First-principles data

Formula, Symmetry, System, Method, Remark, Result, measured
rhombohedral InGaSSe2, R3m, -, HSEsol, -, calculated E_g (direct) 1.346 eV, -
triclinic In5SnSb3Te, P1, "neutral indium vacancy (site 3 of 5), 30-atom supercell, referenced to the pure elements", rev-vdW-DF2, doubtful: it includes the strain energy of another functional's geometry, defect formation enthalpy ΔH_f 1.0 eV, -
monoclinic Pd6CuGa5, P2/m, "(001) face, slab thickness = 12.3 Å", DFT (PBEsol), -, surface energy 1.1 J/m^2, -
Ga3SeS2, -, "lead substituting for gallium (site 4 of 6) in a sheet, substitution level 1/18", PET-OMat-S (machine-learned potential), -, substitution energy E_sub 1.5 eV, -
wolframite-type NiMoO4, P2/c, "P substituting for Ni, 1 in 4", SCAN0, not the ground state; doubtful, calculated largest energy gap near the Fermi level 2.438 eV; calculated E_gap (HOMO-LUMO) 2.438 eV; net magnetic moment of the simulation cell (spin only) 5 μB; largest local magnetic moment (spin contribution) 1.756 μB, "undoped NiMoO4 (P2/c): band gap 1.7 eV (polycrystal, 295 K, optical reflectance edge)"
orthorhombic CdHgZnS3, Pmm2, "neutral hydrogen interstitial, 24-atom simulation cell", mTASK, -, calculated largest energy gap near the Fermi level 1.843 eV; calculated E_gap (HOMO-LUMO) 0.000 eV, -
monoclinic Hg7Se3Te4, Cm, "lithium substituting for mercury (site 6 of 7), substitution level 1/21", DFT (r2SCAN), -, substitution energy E_sub -1.3 eV, -
orthorhombic Ta3VPt4, Fmm2, -, SevenNet-0 (machine-learned potential), -, volume per atom 16 Å3/atom, -